PET-MAD-S 1.6 (machine-learned potential) predicts that the molybdenum titanium niobium nitride MoTi₂NbN₄ [P2/m] has a heat of formation of -1.37 eV/atom.

rev-vdW-DF2 gives AlBN₂ [Cmm2] a heat of formation of -0.91 eV/atom.

SevenNet-0 (machine-learned potential) gives H2NbSbO6 [R-3] a heat of formation of -1.44 eV/atom.

DFT-PBE predicts that the silver aluminum platinum oxide AgAlPt₃O₈ [R3m] (remark: doubtful: it includes the strain energy of another functional's geometry) has a heat of formation of -0.74 eV/atom.

SevenNet-l3i5 (machine-learned potential) gives GaInPAs [Cm] a heat of formation of -0.30 eV/atom.

DFT-PBE gives PtCoNi6 [R-3m] (remark: doubtful: it includes the strain energy of another functional's geometry) a heat of formation of 0.09 eV/atom.

DFT-PBE gives the titanium tantalum vanadium silicide Ti₂TaVSi₈ [C222] a heat of formation of -0.51 eV/atom.

DFT-PBE gives the yttrium scandium nitride YSc₄N₅ [R3̄m] (remark: doubtful: it includes the strain energy of another functional's geometry) a heat of formation of -1.84 eV/atom.

vdW-DF-cx predicts that Pb₂GeSn [P4̄m2] has a heat of formation of 0.26 eV/atom.

r2SCAN+rVV10 predicts that Zn3Bi2S2Cl8 [C2/m] (remark: doubtful: it includes the strain energy of another functional's geometry) has a heat of formation of -1.10 eV/atom.

DFT-PBEsol gives the Ru-Ni compound RuNi [P4/nmm] (remark: doubtful: it includes the strain energy of another functional's geometry) a heat of formation of 0.13 eV/atom.

DFT-PBE gives α-diplatinum silicide a heat of formation of -0.69 eV/atom. Measurements on Pt2Si (I4/mmm) find a formation enthalpy of -190 kJ/mol (298.15 K, calorimetry).

DFT-PBE predicts that ZnCd₃S₂Se₂ [I4/mmm] has a heat of formation of -0.45 eV/atom.

DFT-PBE predicts that Sn₃MoS₇Te [R3m] has a heat of formation of -0.33 eV/atom.

MACE-MPA-0 (machine-learned potential) predicts that the tin lead silicide Sn₂PbSi₅ [Cmm2] has a heat of formation of 0.21 eV/atom.

PBE+U predicts that EuCdZn10 [I41/amd] has a heat of formation of -0.19 eV/atom.